First-principles data

Formula & Space group & observed & Functional & Formation energy from the elements [eV/atom] \\
\hline
CuCl & I4$_1$/amd, #141 & CuCl (cubic, F-43m): formation enthalpy = -136 kJ/mol (298 K) & DFT (r2SCAN) & -0.54 \\
BeSiN2 & P3m1 & - & DFT (r2SCAN) & -1.22 \\
CuInGeSe$_4$ & I$\bar{4}$, #82 & - & r²SCAN+rVV10 & -0.44 \\
Na2AgI4 & C2/m & - & DFT (r2SCAN) & -0.91 \\
Cr3ZnSb3Te & P3m1 & - & DFT (r2SCAN) & -0.16 \\
Li$_3$AlP$_2$ & Ibam, #72 & - & LAK & -0.85 \\
SiH2Se & Cm & - & r²SCAN+D4 & -0.19 \\
MgZnS2 & P3m1 & - & DFT-PBE & -1.11 \\
TlPbVS$_4$ & I222, #23 & - & DFT-PBE & -0.63 \\
RhZn2 & Cmcm & - & DFT-PBE & -0.38 \\
Ni3Sn-type LaAl3 & P63/mmc & formation enthalpy = -176 kJ/mol (powder, direct calorimetry) & DFT (r2SCAN) & -0.48 \\
MnSn$_2$F$_6$ & P2$_1$/c, #14 & - & r²SCAN+U & -2.57 \\
RbAuI4 & P21/c & - & optB86b-vdW & -0.56 \\
BaSrF$_4$ & P2$_1$/c, #14 & - & DFT (r2SCAN) & -4.14 \\
Ti$_2$MnPtSb$_2$ & R3m, #160 & - & DFT (r2SCAN) & -0.63 \\
Ti2Ta7O9 & C2/m & - & DFT-PBE & -2.11 \\
Os$_2$Pt$_2$H & P$\bar{3}$m1, #164 & - & r²SCAN+rVV10 & 0.07 \\
LiCuS & F$\bar{4}$3m, #216 & - & DFT (r2SCAN) & -0.84 \\
Pd5Ag2ZnSn2 & C2/m & - & DFT (r2SCAN) & -0.41 \\
MnOs$_3$ & Pmma, #51 & - & DFT (r2SCAN) & -0.01 \\
K$_3$VS$_4$ & Cmc2$_1$, #36 & - & DFT-PBE & -1.17 \\
PICl$_6$ & P1, #1 & - & r²SCAN+D4 & -0.62 \\
K$_3$Ho(PO$_4$)$_2$ & P2$_1$/m, #11 & - & DFT (r2SCAN) & -2.84 \\
Cr$_2$I$_3$Cl$_3$ & P1, #1 & - & r²SCAN+rVV10 & -1.08 \\